(11-20) Al2GaSbAs2 surface [P3m1], 6.3-Å-thick slab by DFT-PBE → VBM depth below vacuum 5.1 eV
Al2AsP [P-4m2] by HSE06@PBE → calculated VBM–CBM gap 1.9 eV
PtIrSi2 [P2_1/m] by SevenNet-0 (machine-learned potential) → bulk modulus B_0 149 GPa
(110) face-centered cubic titanium surface, 7.2-Å-thick slab by DFT-PBEsol → workfunction 3.4 eV [experiment: Ti (P63/mmc): work function = 4.33 eV]
(110) beta-manganese(II) pyrovanadate surface, 10.2-Å-thick slab by DFT-PBE → γ_surf 0.4 J/m²
CaZn3F8 [Pm-3m] by SevenNet-0 (machine-learned potential) → V/N 12 Å^3/atom
BiSbTe3 [P2_1/m] by PBE+D3(BJ) → unit-cell parameter a 7.488 angstrom, lattice constant b 4.319 angstrom, cell length c 10.34 angstrom, ρ_calc 7.301 g/cc, mean nearest-neighbour distance 3.028 angstrom, β (conventional cell) 103.9 deg
molybdenum(IV) selenide (MoSe2), molybdenum-site vanadium in a sheet, x_V = 25% by SCAN → VBM depth below vacuum 5.6 eV
Hf2CO [R-3m] by DFT-PBEsol → formation enthalpy -1.8 eV/atom
(100) orthorhombic NiTiSi surface [Pnma], 9.2-Å-thick slab by DFT-PBE → mean nearest-neighbour distance 2.380 angstrom, film thickness (nucleus to nucleus) 8.878 angstrom, minimum interatomic distance 2.238 angstrom
naquite (iron monosilicide), (001) face, 11.1-Å-thick slab by MACE-MPA-0 (machine-learned potential) → γ_surf 2.1 J/m²
Pb5SSe2Te2 [Cm], tellurium-site arsenic (AsTe) (site 1 of 2), 1 out of 6 by r²SCAN+rVV10+SOC (remark: doubtful: it includes the strain energy of another functional's geometry) → substitutional energy 1.2 eV